Computed values

Compound & Symmetry & Theory & V/N [A^3/atom] & experiment \\
\hline
ordered Si0.5Ge0.5O2 & I-4, no. 82 & r2SCAN+D3(BJ) & 14.9 & - \\
SrCaHgGe & I-4m2, no. 119 & LDA & 25.4 & - \\
Li2BaBiP & I4mm, no. 107 & SOGGA & 23.2 & - \\
VRh & Cmmm, no. 65 & PBEsol & 13.2 & VRh (P4/mmm): volume 13.58 Å³/atom (diffraction) \\